crystal & symmetry & system & theory & volume per atom [A^3/atom] & experimental value \\
\hline
AlIn6As7 & R3m & - & PET-MAD-S 1.6+D3(BJ) (machine-learned potential) & 27 & - \\
calomel (HgCl) & - & - & r²SCAN+D3(BJ) & 27 & volume 27.35 Å³/atom (diffraction) \\
Cu2ScAlO4 & C2/m & - & MACE-MPA-0+D3(BJ) (machine-learned potential) & 11 & - \\
K3TaO8 & I-42m & - & DFT (PBEsol) & 15 & - \\
Al & Fm-3m & at 6 GPa & DFT (r2SCAN) & 15 & Al (Fm-3m) at ambient pressure: volume 16.41 Å³/atom (diffraction) \\
Y4LaMg5 & P4/mmm & -1.5% uniaxial strain along [100] & PET-OMAD-S (machine-learned potential) & 27 & - \\
NiZrSi2 & Pmn2_1 & +0.5% biaxial strain in the (001) plane & DFT (PBEsol) & 14 & - \\
W3MoO12 & Pmm2 & +1.6% biaxial strain in the (001) plane & DFT (r2SCAN) & 14 & - \\
Sb4Se3S3 & Pmn21 & - & PBE+D3(BJ) & 25 & - \\
ordered Sn0.5Ge0.5Se & Pmn2_1 & +3.6% biaxial strain in the (010) plane & rev-vdW-DF2 & 27 & - \\
Sn2Sb2Se5 & Cm & - & PET-OMat-S (machine-learned potential) & 29 & - \\
Zn2MgO3 & P-3m1 & +3% biaxial strain in the (0001) plane & DFT (PBEsol) & 10 & - \\
Ba4Zr3TiO12 & P4/mmm & - & DFT (PBEsol) & 14 & - \\
KLaTe2 & R-3m & - & DFT (PBE) & 40 & volume 38.36 Å³/atom (diffraction) \\
Na6PBi & R-3m & +2.4% biaxial strain in the (0001) plane & SevenNet-0 (machine-learned potential) & 26 & - \\
CdCl2 & P4_2/mnm & - & DFT (PBEsol) & 25 & CdCl2 (R-3m): volume 24.94 Å³/atom (diffraction) \\